DFT results

Calculations on B<sub>4</sub>PAsSb<sub>2</sub> (Pmm2) with MS1 yield a volume per atom of 15.3 Å^3/atom.

With PET-OMat-S+D3(BJ) (machine-learned potential), we obtain for 2H beta-gallium monoselenide (biaxial ε<sub>∥</sub> = -1%, (10-10) plane) a volume per atom of 24.2 Å^3/atom. Measurements on unstrained GaSe (P63/mmc) find a volume of 24.24 Å³/atom (diffraction).

With r²SCAN+rVV10, we obtain for ordered Hf<sub>0.5</sub>Zr<sub>0.5</sub>STe (P-3m1) (biaxial ε<sub>∥</sub> = +1%, (0001) plane) a volume per atom of 26.8 Å^3/atom.

With r²SCAN-L, we obtain for HfZrMo<sub>3</sub>Cr (R3m) a volume per atom of 17.4 Å^3/atom.